Calculated properties

formula & space group & system & method & result & observed \\
\hline
orthorhombic MnLaSi$_2$ & Cmcm & Va$_\text{Mn}^{×}$, Mn-rich conditions & DFT (r2SCAN) & defect formation energy 1.51 eV & - \\
orthorhombic Cu$_2$Ca$_3$O$_5$ & Immm & - & r2SCAN+rVV10 & volume 12.0 Å³/atom & - \\
orthorhombic Fe$_2$ThSiC (112) surface & Cmcm & - & r2SCAN+rVV10 & surface energy 1.91 J/m2 & - \\
hexagonal Sc$_2$AsS (20$\bar{2}$1) surface & P6$_3$/mmc & - & DFT (r2SCAN) & surface energy 1.01 J/m2 & - \\
Sr3ZnV12O32 & Cm & - & r2SCAN+U & bulk modulus 61 GPa & - \\
SnS2 & Fd-3m & V on Sn's site & the study of a defect (r2SCAN, against HSE06's band edges) & defect's formation energy in mid-gap, under the growth that favours it 0.89 eV & - \\
Ti3Ru & Immm & (010) surface & DFT (r2SCAN) & surface energy 2.22 J/m2 & - \\
Sc3MgIn4 & P4/mmm & - & DFT (r2SCAN) & bulk modulus 68 GPa & - \\
orthorhombic Al$_2$CoY & Cmcm & - & r2SCAN+rVV10 & bulk modulus 97 GPa & - \\
triclinic Mn$_{13}$Si$_2$ & P$\bar{1}$ & - & DFT (r2SCAN) & energy of formation -0.07 eV/atom & - \\
orthorhombic IrNiSi & Pnma & - & DFT (r2SCAN) & shear modulus 78 GPa; Young's modulus 211 GPa & - \\
orthorhombic Mg$_3$NF$_3$ & Pmmm & - & DFT (r2SCAN) & depth of the self-trapped hole's level 1.61 eV; hole self-trapping energy 0.68 eV & - \\
orthorhombic Sn$_2$Ca$_5$ & Cccm & - & DFT (r2SCAN) & mean energy of a set of vacancies 0.89 eV & - \\
monoclinic InBi$_3$S$_6$ & P2$_1$/m & - & G0W0@r2SCAN (with r2SCAN's spin-orbit coupling added) & computed least direct gap by G0W0 with spin-orbit coupling 1.50 eV; computed excess of the least direct gap over the band gap by G0W0 with spin-orbit coupling 0.00 eV & - \\
orthorhombic GeTe (germanium monotelluride) & Cmc2$_1$ & - & r2SCAN+rVV10 & volume 26.7 Å³/atom & GeTe (Fm-3m): volume = 27.27 Å³/atom (diffraction) \\
tetragonal SnVZr & I4/mmm & - & DFT (r2SCAN) & volume 20.2 Å³/atom & - \\
orthorhombic ErNaGeO$_4$ & Pnma & - & hybrid DFT (HSE06) & volume 13.6 Å³/atom & - \\
rhombohedral Zn$_6$V (3$\bar{1}$$\bar{2}$1) surface & R$\bar{3}$ & - & r2SCAN+rVV10 & surface energy 1.08 J/m2 & - \\
monoclinic AuSr$_2$Ge$_2$ & C2/m & N$_\text{i}$ & DFT (LDA) & binding energy of one added N atom 0.34 eV; volume that one added N atom takes up 7.6 Å³; change of the cell's net moment with one N atom added 0.00 μB & - \\
monoclinic Y$_2$Ba$_4$O$_7$ & P2$_1$/c & - & DFT (r2SCAN) & net moment 0.00 μB/atom & - \\
orthorhombic SnZrTe$_4$ & Cmc2$_1$ & temperature: 300, doping: 20 & DFT (r2SCAN) & complexity factor with 10²⁰ electrons per cm³ at 300 K 2.4; ratio of the best axis's peak power factor with electrons at 300 K to the worst axis's at that doping 3.8; complexity factor with 10²⁰ holes per cm³ at 300 K 0.8; ratio of the best axis's peak power factor with holes at 300 K to the worst axis's at that doping 2.9 & - \\
Gd8CoAl7O24 & P-1 & - & hybrid DFT (HSE06) & computed band gap 4.86 eV & - \\
karelianite (vanadium(III) oxide) & - & - & r2SCAN+rVV10 & volume 9.8 Å³/atom & volume = 9.86 Å³/atom (diffraction) \\
orthorhombic MoCu$_2$O$_4$ & Fddd & - & DFT (r2SCAN) & volume 14.7 Å³/atom & - \\
6H-BTO & - & - & hybrid DFT (HSE06) & computed band gap 3.33 eV & BaTiO3 (P4mm): band gap = 3.1 eV (single crystal) \\
hardystonite (ZnCa$_2$Si$_2$O$_7$) & - & - & hybrid DFT (HSE06) & computed least direct gap 6.26 eV & - \\
Ti2SnN & P63/mmc & - & DFT (r2SCAN) & shear modulus 81 GPa; Young's modulus 203 GPa & - \\
Zr2TcSi2 & P4/mbm & (201) surface & DFT (r2SCAN) & surface energy 2.00 J/m2 & - \\
cubic FeLiRb$_2$F$_6$ & Fm$\bar{3}$m & - & r2SCAN+U & bulk modulus 50 GPa & - \\
Ba3Sc(CO3)F7 & Cmcm & - & hybrid DFT (HSE06) & computed least direct gap 7.21 eV & - \\
monoclinic Zn$_3$TeS$_2$ & Cc & - & DFT (r2SCAN) & energy of formation -0.80 eV/atom & - \\
monoclinic BiCsO$_2$ & C2/c & - & hybrid DFT (HSE06) & computed band gap 3.41 eV & - \\